Simulation summary

When Sb₂Te₂Se in R3m, rhombohedral is calculated with HSE06+D3, the volume is 29.0 Å³ per atom. Measurements on Sb2Te2Se (R-3m) find a volume of 30.32 Å³/atom (302 K, diffraction). When TaGe₂ in Pnma, orthorhombic is calculated with r2SCAN+rVV10, the volume is 16.7 Å³ per atom. Measurements on TaGe2 (P6222) find a volume of 15.79 Å³/atom (diffraction). We ran DFT (r2SCAN) on CsWO₃(OH) in P2₁/c, monoclinic and found that its volume is 15.1 Å³ per atom. We ran r2SCAN+rVV10 on RbBi₅Te₈ in C2/m, monoclinic and found that its volume is 37.8 Å³ per atom. When Zn2NiO4 in Cmmm is calculated with DFT (r2SCAN), the volume is 10.4 Å³ per atom. We ran r2SCAN+rVV10 on PbS2 in I4/mcm and found that its volume is 23.4 Å³ per atom. When La2AsH3 in P-3m1 is calculated with DFT (r2SCAN), the volume is 17.0 Å³ per atom. When Zr₄CdC₃ in R3̄m, rhombohedral is calculated with DFT (r2SCAN), the volume is 15.7 Å³ per atom. When GaSiSe in R3̄m, rhombohedral is calculated with HSE06+D3, the volume is 22.4 Å³ per atom. We ran DFT (r2SCAN) on Sc₃TcAg₂ in P4/mmm, tetragonal and found that its volume is 18.9 Å³ per atom. We ran r2SCAN+rVV10 on Sc₂Ta₄O₂Se₁₁ in P3̄m1, trigonal and found that its volume is 19.9 Å³ per atom. We ran r2SCAN+rVV10 on LiSi₂P₅ in C2/m, monoclinic and found that its volume is 19.8 Å³ per atom.